First-principles data

PBEsol run on cesium tetrafluorobromate (CsBrF4) in Immm, no. 71, neutral Cs monovacancy, 24-atom cell finished: average nearest-neighbor outward relaxation at the defect site = 0.111 angstrom, maximum displacement of a host atom from its unrelaxed position = 0.228 angstrom
PET-OMat-S (machine-learned potential) run on Ni2MnMg3 in Fd-3m, no. 227 finished: E_form = -0.15 eV atom⁻¹
r2SCAN+D3(BJ) run on chalcopyrite copper gallium diselenide, (110) surface plane, 7.9 Å film finished: calculated smallest valence-to-conduction band gap at the same k-point = 1.397 eV; vs measured: bulk CuGaSe2 (I-42d): band gap 1.68 eV (bulk)
PBEsol run on PbCdLi2 in Fm-3m, no. 225 finished: a-axis lattice constant = 6.725 angstrom; vs measured: a = 6.69 Å (diffraction)
r2SCAN run on GaInSc2O6 in Cm, no. 8, neutral Ga on the Sc site (site 2 of 2), 30-atom cell finished: average nearest-neighbor outward relaxation at the defect site = -0.035 angstrom, maximum displacement of a host atom from its unrelaxed position = 0.325 angstrom
LDA run on LiSc2Pt in Fm-3m, (110) surface, 4.6 Å film finished: electron work function = 3.57 eV
rev-vdW-DF2 run on graphite (carbon) in P63/mmc, no. 194 finished: cell volume per atom = 8.7 Å^3/atom; vs measured: volume 8.82 Å³/atom (diffraction)
HSE06 run on Cd2STe in R3m, neutral Te interstitial, 28-atom cell finished: calculated largest energy gap near the Fermi level = 1.359 eV, calculated gap between the highest occupied and lowest unoccupied levels = 1.359 eV
r2SCAN run on Ir2TiHfSi4 in Pm, no. 6, substitutional Zn on the Si site (site 4 of 4), under +2% of biaxial strain in the (001) plane (on the ordered crystal's own axes), 25% Zn finished: D(E) averaged from about 0.4 eV below to about 0.4 eV above EF = 0.347 states/eV per atom
HSEsol run on Al4PSbAs2 in I-4 finished: calculated largest energy gap near the Fermi level = 1.653 eV, calculated gap between the highest occupied and lowest unoccupied levels = 1.653 eV
PBEsol run on Zr3Si2, (100) slab, about 11 Å thick finished: electron work function = 3.61 eV
PBEsol run on Zr3Hf2N5 in C2/m, no. 12, (100) surface plane, 13.9 Å film finished: average nearest-neighbor distance = 2.167 angstrom, vertical distance between the film's topmost and bottommost nuclei = 12.53 angstrom, minimum nearest-neighbour distance = 2.023 angstrom
GFN1-xTB (tight binding) run on SnSi7C4Ge4 in P3m1, no. 156, substitutional Ga on the Si site (site 4 of 7), 4.76% Ga finished: D(E) averaged from about 0.4 eV below to about 0.4 eV above EF = 0.097 states/eV per atom
rVV10 run on Zn3Hg2S5 in R3m, no. 160, (11-20) surface plane, 7.8 Å film finished: ionization potential = 5.95 eV
PET-OMAD-S (machine-learned potential) run on WSnTe3Se in C2/m (remark: doubtful: it relaxed to a cell whose proportions differ from the given one's by over 8%) finished: Voigt–Reuss–Hill shear modulus = 10.68 GPa, E_VRH = 27.46 GPa, highest Γ-point phonon frequency of the simulation cell = 214.5 1/cm, WSnTe4–WSnSe4 mixing energy (Imma endmembers as reference) = 1.652 meV per atom, Hill-averaged Poisson ratio = 0.286, longitudinal wave velocity of the polycrystalline aggregate = 2.272 km s⁻¹
PBE run on BiMgLi2 in P4/mmm, no. 123 finished: D(E) averaged from about 0.4 eV below to about 0.4 eV above EF = 0.250 states/eV per atom, Voigt–Reuss–Hill shear modulus = 25.26 GPa, E_VRH = 59.63 GPa, stiffness matrix element C11 = 76.12 GPa, stiffness matrix element C12 = 16.72 GPa, stiffness matrix element C13 = 10.74 GPa
PBE run on perovskite cesium cadmium fluoride, substitutional O on the F site, 4.17% O finished: total magnetization of the cell = 1 Bohr magnetons, largest single-site spin moment (m_max) = 0.915 Bohr magnetons
r2SCAN run on CFTS (Cu2FeSnS4) in Fmm2, no. 42, substitutional Sb on the Sn site, 1 in 4 (remark: doubtful) finished: total magnetization of the cell = 0.275 Bohr magnetons, largest single-site spin moment (m_max) = 3.268 Bohr magnetons
PBEsol run on PZT 50/50 (Pb2ZrTiO6) in I4mm, no. 107, substitutional Br on the O site (site 2 of 3), 1 in 18 (remark: doubtful) finished: total magnetization of the cell = 0.022 Bohr magnetons, largest single-site spin moment (m_max) = 0.247 Bohr magnetons
LDA run on InAl3O6 in R3, no. 146 finished: static relative permittivity = 11.1
PBEsol run on Bi2InAg3O6 in C2/m, no. 12 (remark: doubtful) finished: effective mass of electrons = 0.51 m_0
PBE run on ReSTe in P63mc, sheet, 3 layers (remark: doubtful) finished: electron work function = 2.90 eV
LDA run on Cd2AsBr in R3m finished: calculated gap between the highest occupied and lowest unoccupied levels = 0.000 eV, calculated largest energy gap near the Fermi level = 0.392 eV
vdW-DF-cx run on InNi4Sb in P-6m2, no. 187, (11-20) surface plane, 4.2 Å film finished: D(E) averaged from about 0.2 eV below to about 0.2 eV above EF = 1.073 states/eV per atom
PET-OMat-S (machine-learned potential) run on Si6GeC3Sn2 in Cm, no. 8 (remark: doubtful: the cell and its end members may not have kept one structure) finished: Si3Ge2Sn–Si3C2Sn mixing energy (Cm endmembers as reference) = -85.01 meV per atom
LDA run on Ga12Ir3Co in Amm2, no. 38 finished: D(E) averaged from about 0.4 eV below to about 0.4 eV above EF = 0.288 states/eV per atom
HSE06 run on SnNaSb in P63mc, no. 186, (10-10) surface plane, 3.7 Å film finished: calculated energy band gap = 1.06 eV
PBEsol run on Cs3P2Br7Cl2 in Cm, no. 8 (remark: doubtful) finished: effective mass of electrons = 0.39 m_0
PBE run on magnesium metasilicate ilmenite finished: calculated energy band gap = 5.57 eV; vs measured: MgSiO3 (enstatite, Pbca): band gap 8.8 eV (300 K, normal-incidence specular reflectance)
PBEsol run on Ge5Si2 in P-1, no. 2, neutral Ge on the Si site (next to 4 Ge), 28-atom cell, Ge-rich finished: formation energy E_f = 0.02 eV
PBEsol run on AlIn2As3 in I-4m2, no. 119, neutral As monovacancy (next to 4 In), 30-atom cell (remark: doubtful: the moment doesn't fit the electron count, so bands are partly filled on this k-mesh) finished: total magnetization of the cell = 0.740 Bohr magnetons, largest single-site spin moment (m_max) = 0.027 Bohr magnetons
r2SCAN run on L10 FeNi in P4/mmm, no. 123, neutral Fe monovacancy, 32-atom cell finished: D(E) averaged from about 0.4 eV below to about 0.4 eV above EF = 0.622 states/eV per atom, spin polarization near the Fermi level = -59.27 %, total magnetization of the cell = 53.16 Bohr magnetons, largest single-site spin moment (m_max) = 3.030 Bohr magnetons